{"formula": "S1 Se3 W2", "sg": "#11", "xc": "PET-OMat-S+D3(BJ) (machine-learned potential)", "atomic volume [Å^3/atom]": 19.4}
{"formula": "BaPI", "sg": "Cc", "case": "+0.8% biaxial strain in the (010) plane", "xc": "DFT-PBE", "atomic volume [Å^3/atom]": 37.0}
{"formula": "As1 Ga6 N3 P2", "sg": "#156", "case": "under biaxial strain of -2.4% in the (0001) plane", "xc": "DFT (r2SCAN)", "atomic volume [Å^3/atom]": 15.4}
{"formula": "GaPI", "sg": "P-3m1", "xc": "PBE+D3(BJ)", "atomic volume [Å^3/atom]": 24.1}
{"formula": "4H-zinc sulfide", "sg": "#186", "xc": "DFT-PBEsol", "atomic volume [Å^3/atom]": 19.3, "experiment": "volume = 19.81 Å³/atom (4-layer polytype, diffraction)"}
{"formula": "Cu1 H2 In1 O2", "sg": "#115", "case": "at 6 GPa", "xc": "PBE+D3(BJ)", "atomic volume [Å^3/atom]": 10.1}
{"formula": "Sb2GaP2As", "sg": "P3m1", "xc": "PBE+D3(BJ)", "remark": "doubtful: it relaxed to a cell whose proportions differ from the given one's by over 8%", "atomic volume [Å^3/atom]": 27.1}
{"formula": "tetragonal barium titanate", "sg": "#99", "case": "under biaxial strain of +1.6% in the (110) plane", "xc": "PET-OMat-S+D3(BJ) (machine-learned potential)", "atomic volume [Å^3/atom]": 13.4, "experiment": "unstrained BaTiO3 (P4mm): volume = 12.86 Å³/atom (diffraction)"}